Computed values

Mg₂ZnO₃ (P3̄m1, no. 164) | GW (G₀W₀@PBE) | calculated band gap: 5.03 eV
RbGaCuN₂ (P4̄m2, no. 115) | LDA | V/N: 16.6 Å³ per atom
Cd₆S₅Te (P3m1, no. 156), ε_biax = -1.5% in the (0001) plane | GGA-PBEsol | unit cell dimension a: 4.131 Å | c-axis length: 20.94 Å | density: 5.165 g/cm^3 | mean nearest-neighbour distance: 2.536 Å | shortest bond length from Cd to its first coordination sphere: 2.491 Å | distance from cadmium to the furthest atom in its first coordination sphere: 2.803 Å
PtCoGeSi (Pmc2₁, no. 26) | GGA-PBE | E_f: -0.48 eV/atom
TiTaNbNi₉ (P4mm, no. 99) | r²SCAN | V/N: 11.9 Å³ per atom
B₆N₅Sb (P6̄m2, no. 187) | rev-vdW-DF2 | V/N: 11.6 Å³ per atom
Y₄SbO₄Cl (P2/m, no. 10) | rSCAN (remark: doubtful: it includes the strain energy of another functional's geometry) | E_f: -3.20 eV/atom
CdSn₂O₅ (Cmcm, no. 63) | GGA-PBEsol | calculated band gap: 0.23 eV
Ge₂SiC (P4̄m2, no. 115) | r²SCAN | density of states within about 0.2 eV of the Fermi energy: 0.042 states/eV per atom
BaAg₂S₂ (P3̄m1, no. 164) | GGA-PBEsol | stiffness matrix element C33: 105.0 GPa | stiffness matrix element C44: 9.25 GPa | Poisson's ratio (Voigt–Reuss–Hill average): 0.366 | longitudinal wave velocity of the polycrystalline aggregate: 3.795 km s⁻¹ | S-wave velocity of the polycrystalline material: 1.747 km s⁻¹ | ΘD (elastic): 206.1 K
ZnPb2SnO5 (P3m1), -0.8% biaxial strain in the (0001) plane | rev-vdW-DF2 | unit cell dimension a: 3.324 Å | c-axis length: 14.95 Å | density: 7.876 g/cm^3 | mean nearest-neighbour distance: 2.148 Å | shortest bond length from Sn to its first coordination sphere: 2.125 Å | distance from tin to the furthest atom in its first coordination sphere: 2.184 Å
ordered W₀.₅Mo₀.₅O₃, 2D slab | PW91 (remark: doubtful) | VBM depth below vacuum: 8.82 eV
hafnium dioxide (P3̄m1, no. 164) | PBE+D3(BJ) (remark: without LO-TO splitting) | top zone-centre optical mode: 556 1/cm; vs measured: HfO2 (P21/c): highest zone-centre phonon 773 cm⁻¹ (Raman scattering)
PbHg₃S₄ (R3m, no. 160) | MACE-MPA-0 (machine-learned potential) (remark: without LO-TO splitting) | top zone-centre optical mode: 247 1/cm
beta-tungsten diphosphide, ε_[100] = +1.2%, uniaxial | LDA | distance from tungsten to the furthest atom in its first coordination sphere: 2.479 Å | average transverse strain: -0.274 %
Bi7As3 (Cm), -1% biaxial strain in the (010) plane | GGA-PBE | distance from bismuth to the furthest atom in its first coordination sphere: 3.541 Å | lattice strain perpendicular to the (010) planes: 0.693 %
α-SnO (P4/nmm), +0.5% biaxial strain in the (001) plane | PBE+D3(BJ) (remark: without LO-TO splitting) | top zone-centre optical mode: 441 1/cm
Co₄NiSi₁₀ (R3̄m, no. 166), biaxially strained by +2.4% in the (101̄0) plane, cell otherwise fixed | GGA-PBEsol | density of states within about 0.4 eV of the Fermi energy: 0.294 states/eV per atom
Li2La2Ti3O10 (I4/mmm) | GGA-PBEsol | calculated band gap: 2.09 eV; vs measured: band gap 3.64 eV (powder)
KAlRu₂O₆ (Imm2, no. 44), ε_biax = -1% in the (001) plane | LDA (remark: doubtful: the average over energy may be far from the value at the Fermi level itself, and can even change the other way) | density of states within about 0.2 eV of the Fermi energy: 0.645 states/eV per atom
CuPt-ordered In₀.₅Ga₀.₅Sb, ε_biax = -1% in the (0001) plane | GGA-PBEsol | lattice strain perpendicular to the (0001) planes: 0.557 %
Cd₈SSeTe₆ (Pmm2, no. 25) | Stillinger-Weber (force field) | V/N: 31.9 Å³ per atom
ordered Sn₁.₅Ge₀.₅C (I4̄m2, no. 119), ε_[110] = +2%, uniaxial | GGA-PBEsol | strain energy Es: 2.222 meV atom⁻¹ | uniaxial stress (tension positive): 2.089 GPa
Sc₄YB₂N₇ (Cm, no. 8) | PET-OMat-S (machine-learned potential) | V/N: 12.1 Å³ per atom
BaCaRu2O6 (P4/mmm) | GGA-PBE (remark: doubtful) | density of states within about 0.2 eV of the Fermi energy: 0.530 states/eV per atom
LiHg₃ (P6₃/mmc, no. 194), ε_biax = +3.6% in the (0001) plane | GGA-PBEsol (remark: doubtful) | strain energy Es: 6.383 meV atom⁻¹
Ni₂In₃ (P3̄m1, no. 164), ε_biax = +2% in the (0001) plane | GGA-PBE (remark: without LO-TO splitting) | top zone-centre optical mode: 207 1/cm
Ga₂AlN₃ (Cm, no. 8), ε_biax = -3% in the (100) plane | GGA-PBE | calculated band gap: 2.49 eV; vs measured: Ga2AlN3 (alloy, P63mc): band gap 4.09 eV (film, photoluminescence peak)
CdScS₂Cl (P2/m, no. 10) | WC | E_f: -1.24 eV/atom
TiWCN (R3m, no. 160), pressure: 3 GPa | r²SCAN | calculated band gap: 0.00 eV
SrRuO3 (I4/mcm), +3.6% uniaxial strain along [100], other dimensions held | GGA-PBEsol | calculated band gap: 0.00 eV; vs measured: unstrained SrRuO3 (phase not stated): band gap 0 eV (metallic, no gap)
GST-124 (I4̄m2, no. 119) | MACE-MPA-0 (machine-learned potential) | V/N: 32.1 Å³ per atom